Calculated properties

| formula | symmetry | case | functional | remark | result | observed |
|---|---|---|---|---|---|---|
| 3C-SiC | F-43m | Cd substituting for Si, 1 in 27 | OFR2 | doubtful: the moment doesn't fit the electron count, so bands are partly filled on this k-mesh | net spin moment of the cell 1.776 μB; largest spin moment on one atom 0.153 μB | - |
| SrMg2Cu2Sn2 | R-3m | - | HSE06 | - | calculated band gap 0.0 eV | - |
| KInH | R-3m, #166 | (11-20) surface, 5.1 Å film | PBEsol | - | calculated smallest direct gap 0.436 eV | - |
| Ba2SrCa | F-43m | neutral Ba-on-Ca antisite, 32-atom cell, from the pure elements | HSE06 | doubtful: it includes the strain energy of another functional's geometry | defect formation energy 0.1 eV | - |
| Pd5In2Ge | Pbam | (100) surface, 11.2 Å film | v2-sregTM | - | density of states within about 0.2 eV of the Fermi level 0.367 states/eV per atom | - |
| SrCaGe | P4/nmm, #129 | - | MACE-MPA-0 (machine-learned potential) | - | volume 32 Å³ per atom | SrCaGe (Pnma): volume 30.77 Å³/atom (diffraction) |
| Ti4NiZn | P4/mmm, #123 | (110) surface, 6.3 Å film | PBEsol | - | surface energy 2.1 J/m² | - |
| LaH2I | P-3m1, #164 | yttrium substitutional on lanthanum (YLa), 12.5% Y | HSE06+D3 | - | calculated widest gap near the Fermi level 2.875 eV; calculated gap between filled and empty levels 2.875 eV | - |
| TaWS2Se2 | - | antimony substitutional on selenium (SbSe) (next to 1 Ta and 2 W) in a sheet, 1 in 12 | PET-OMAD-S (machine-learned potential) | - | substitution energy 1.8 eV | - |
| Mn4FePtNi4 | - | (110)-cut slab, about 9 Å thick (on the ordered crystal's own axes) | HISS | - | work function 3.7 eV | - |
| PtNi2Cu3 | R-3m, #166 | - | PBEsol | - | elastic constant C13 127.0 GPa; elastic constant C33 346.5 GPa; elastic constant C44 53.76 GPa; largest spin moment on one atom 0.403 μB; Poisson's ratio (Hill average) 0.345; longitudinal speed of sound in a polycrystal 5.028 km/s | - |
| Ba6Sn3Al2In | Cm, #8 | - | PET-OMat-S (machine-learned potential) | - | bulk modulus 15 GPa | - |
| Ca2CuFeO3Se | P4/nmm, #129 | - | r²SCAN | - | net moment 0.6 μB per atom | - |
| CrB-type manganese monoboride | - | - | PBEsol+DMFT | - | largest lasting moment of a d shell in the paramagnet 1.258 μB; largest instantaneous moment of a d shell 2.247 μB; mass enhancement of the quasiparticles 3.123 | - |
| cesium metazirconate | Cmcm, #63 | neutral missing zirconium atom (VZr), 36-atom cell | PBEsol | - | mean outward shift of the defect site's first shell of neighbours 0.276 Å; largest shift of a host atom 0.378 Å | - |
| BaCuGe3 | - | (100) film, about 9 Å thick (on the ordered crystal's own axes), with Ag for the outermost Cu | r²SCAN | - | work function 3.6 eV | - |
| HfCu2 | P6/mmm, #191 | (11-20) surface, 12.7 Å film | HSE06 | - | work function 4.2 eV | - |
| MnPt3O6 | Cmmm, #65 | - | HSE06 | not the ground state | calculated widest gap near the Fermi level 1.163 eV; calculated gap between filled and empty levels 1.163 eV; largest spin moment on one atom 4.595 μB | - |
| TaWMo2 | Immm, #71 | (010) surface, 9.0 Å film | r²SCAN | - | density of states within about 0.2 eV of the Fermi level 0.689 states/eV per atom | - |
| NbCoGe | Pnma, #62 | (010) surface, 5.6 Å film | r²SCAN | - | calculated band gap 0.0 eV | - |
| Sc3SnCN | P-3m1, #164 | neutral missing scandium atom (VSc) (next to 6 N), 36-atom cell | optB88-vdW | doubtful | density of states within about 0.4 eV of the Fermi level 0.351 states/eV per atom | - |
| TbGa2 | P6/mmm, #191 | (11-20) surface, 4.2 Å film | optPBE-vdW | - | calculated band gap 0.0 eV | - |
| RuIr7 | Fm-3m | - | r²SCAN | - | lattice constant a 7.671 Å | - |
| Mo4NiCuAl10 | Pmmm, #47 | neutral missing aluminum atom (VAl) (next to 6 Al, 2 Cu and 4 Mo), 32-atom cell, from the pure elements | r²SCAN | - | defect formation energy 3.1 eV | - |
| Hf2Ti2N3 | C2/m, #12 | (001) surface, 5.1 Å film | r²SCAN | - | work function 3.6 eV | - |
| PtCuGa4 | P4/mmm, #123 | (101) surface, 6.7 Å film | WC | - | density of states within about 0.2 eV of the Fermi level 0.287 states/eV per atom | - |
| RhAuIn4 | - | (101) film, about 7 Å thick ({111} on the underlying cubic axes), with Al for the outermost In | HISS+SOC | - | calculated band gap 0.0 eV | - |
| Ag2CdSiTe4 | I-42m | (100) surface, 9.4 Å film | MS-PBEl | doubtful: it includes the strain energy of another functional's geometry | surface energy 0.4 J/m² | - |
| ZrPd14Au | P4/mmm | neutral Pd vacancy (site 5 of 5), 32-atom cell, from the pure elements | PET-OMat-S (machine-learned potential) | - | defect formation energy 1.2 eV | - |
| GaBN2 | P3m1 | - | PBEsol | - | mean electronic relative permittivity 5.460; long-wavelength refractive index (mean over directions) 2.337; birefringence (extraordinary less ordinary index) 0.085 | - |
| CoAlF6 | R-3, #148 | (10-10) surface, 7.2 Å film | r²SCAN | - | surface energy 0.6 J/m² | - |
| Cu2SiTe3 | Fdd2, #43 | (010) surface, 18.7 Å film | HSE06 | - | electron affinity 4.9 eV | - |